Calculated properties

As measured, Bi2Te3 (R-3m) has a volume of 33.87 Å³/atom (diffraction). Bi2Te3 [R-3m, no. 166] was studied in PBE+D3(BJ), where its volume equals 33.6 Å³ per atom.
Within SevenNet-l3i5 (machine-learned potential), NaLiY2S4 [Cm, no. 8] is found to have a volume of 21.7 Å³ per atom.
Li2PbNSb [P4/mmm, no. 123] was studied in GGA-PBE, where its volume equals 18.3 Å³ per atom.
MnFePtNi [Pmmm, no. 47] was studied in GGA-PBE, where its volume equals 13.1 Å³ per atom.
LiCu4PAs2 [P4/mmm, no. 123] was studied in PET-MAD-S 1.6 (machine-learned potential), where its volume equals 18.8 Å³ per atom.
Mg2Co5GeC2 [P4/mbm] was studied in GGA-PBE, where its volume equals 10.6 Å³ per atom.
Within GGA-PBE, TlBiTe2 [R-3m, no. 166] is found to have a volume of 36.3 Å³ per atom.
BiSbTe3 [Immm, no. 71] was studied in r2SCAN meta-GGA, where its volume equals 33.1 Å³ per atom.
Within PET-OMat-S (machine-learned potential), SrCN2 [R-3m] is found to have a volume of 10.5 Å³ per atom.
In the lab, unstrained BaTiO3 (Amm2) shows a volume of 12.87 Å³/atom (diffraction). orthorhombic perovskite BaTiO3 (+2.4% (001) biaxial strain) was studied in GGA-PBEsol, where its volume equals 13.3 Å³ per atom.
In the lab, FeAlO3 (Pna21) at ambient pressure shows a volume of 9.82 Å³/atom (30 K, diffraction). FeAlO3 [R32, no. 155] (under an applied pressure of 4 GPa) was studied in rigid-ion Morse (force field), where its volume equals 8.7 Å³ per atom.
Within GGA-PBEsol, CdHgTe2 [P-4m2] (+1% biaxial strain in the (100) plane) is found to have a volume of 34.8 Å³ per atom.
TaNbRu2 [P4/mmm, no. 123] (-1.5% (100) biaxial strain) was studied in GGA-PBEsol, where its volume equals 15.3 Å³ per atom.
Within DFT-LDA, RuNiGeSi [Pmn21, no. 31] is found to have a volume of 13.0 Å³ per atom.
Sc3CoGeSi [Pnma, no. 62] was studied in GGA-PBE, where its volume equals 18.2 Å³ per atom.
SiSn [P-3m1, no. 164] was studied in GGA-PBEsol, where its volume equals 26.5 Å³ per atom.